{"compound": "lanthanum yttriate", "space_group": "P-6m2, No. 187", "system": "neutral point defect Y_La, 45-atom supercell", "method": "HSE", "calculated widest gap near the Fermi level [eV]": 3.171, "calculated gap between filled and empty levels [eV]": 3.171}
{"compound": "CdZn2SeTe2", "space_group": "C222, No. 21", "system": "neutral point defect Se_Te, 24-atom supercell", "method": "GW (G0W0 from r2SCAN)", "calculated widest gap near the Fermi level [eV]": 0.697, "calculated gap between filled and empty levels [eV]": 0.697}
{"compound": "Y3Sc2AlN6", "space_group": "C2/m, No. 12", "method": "HSE", "calculated widest gap near the Fermi level [eV]": 1.196, "calculated gap between filled and empty levels [eV]": 1.196}
{"compound": "Li2LaBiSe4", "space_group": "P2/m, No. 10", "system": "neutral point defect V_La, 32-atom supercell", "method": "r²SCAN", "remark": "doubtful: the moment doesn't fit the electron count, so bands are partly filled on this k-mesh", "calculated widest gap near the Fermi level [eV]": 1.638, "calculated gap between filled and empty levels [eV]": 0.000}
{"compound": "CdZn5S6", "space_group": "R3, No. 146", "system": "point defect Cl_S (site 4 of 4), 1 out of 12", "method": "r2SCAN+D3(BJ)-ATM", "calculated widest gap near the Fermi level [eV]": 2.345, "calculated gap between filled and empty levels [eV]": 0.000}
{"compound": "MgZnGa4O8", "space_group": "R3m, No. 160", "system": "neutral point defect V_O (next to 3 Ga and 1 Mg), 28-atom supercell", "method": "HSE", "calculated widest gap near the Fermi level [eV]": 2.613, "calculated gap between filled and empty levels [eV]": 2.613, "observed": "undoped Zn0.5Mg0.5Ga2O4 (alloy, spinel, Fd-3m): optical gap 4.75 eV (single crystal, optical absorption)"}
{"compound": "Mg3Al2GeO8", "space_group": "Cm, No. 8", "system": "neutral point defect V_O (site 3 of 8), 28-atom supercell", "method": "DFT-LDA", "calculated widest gap near the Fermi level [eV]": 2.839, "calculated gap between filled and empty levels [eV]": 2.839}
{"compound": "K2BaMnV2O8", "space_group": "P-3m1, No. 164", "system": "neutral point defect v_O (5-fold site), 28-atom supercell", "method": "B3LYP", "calculated widest gap near the Fermi level [eV]": 2.529, "calculated gap between filled and empty levels [eV]": 2.529, "net spin moment of the cell [μB]": 10, "largest spin moment on one atom [μB]": 4.383}
{"compound": "potassium hexafluoropalladate(IV)", "space_group": "P-3m1, No. 164", "system": "neutral point defect V_F, 27-atom supercell", "method": "GW (G0W0 from r2SCAN)", "calculated widest gap near the Fermi level [eV]": 4.996, "calculated gap between filled and empty levels [eV]": 4.996}
{"compound": "In6AlP7", "space_group": "C2", "system": "Pb substituting for In (site 3 of 3), 1 in 12", "method": "HSE", "remark": "doubtful: the moment doesn't fit the electron count, so bands are partly filled on this k-mesh", "calculated widest gap near the Fermi level [eV]": 0.772, "calculated gap between filled and empty levels [eV]": 0.000, "net spin moment of the cell [μB]": 0.750, "largest spin moment on one atom [μB]": 0.104}
{"compound": "AgCu2PS4", "space_group": "Pmn2_1, No. 31", "system": "point defect Fe_P, 1 out of 4", "method": "HSE", "remark": "doubtful: the moment doesn't fit the electron count, so bands are partly filled on this k-mesh", "calculated widest gap near the Fermi level [eV]": 1.529, "calculated gap between filled and empty levels [eV]": 0.000, "net spin moment of the cell [μB]": 3.25, "largest spin moment on one atom [μB]": 3.605}
{"compound": "NaLa2RuO6", "space_group": "P21/c", "method": "r2SCANh", "remark": "not the ground state", "calculated widest gap near the Fermi level [eV]": 2.197, "calculated gap between filled and empty levels [eV]": 2.197, "largest spin moment on one atom [μB]": 1.830, "observed": "ordered moment 1.87 μB (for Ru, at 4 K, by neutron diffraction, on a powder)"}
{"compound": "MgLa2GeO6", "space_group": "R-3, No. 148", "method": "SCAN+rVV10", "calculated widest gap near the Fermi level [eV]": 4.930, "calculated gap between filled and empty levels [eV]": 4.930}
{"compound": "Mg2Zn5Te7", "space_group": "Imm2", "system": "neutral Mg-on-Te antisite (site 4 of 4), 28-atom cell", "method": "DSH", "calculated widest gap near the Fermi level [eV]": 1.331, "calculated gap between filled and empty levels [eV]": 1.331}
{"compound": "ZrSn3S5Se3", "space_group": "P3m1, No. 156", "system": "neutral point defect Se_Sn (site 3 of 3), 36-atom supercell", "method": "r2SCAN+rVV10", "calculated widest gap near the Fermi level [eV]": 1.124, "calculated gap between filled and empty levels [eV]": 1.124}
{"compound": "AgRhF4", "space_group": "Cmmm, No. 65", "method": "HSE", "calculated widest gap near the Fermi level [eV]": 2.705, "calculated gap between filled and empty levels [eV]": 2.705}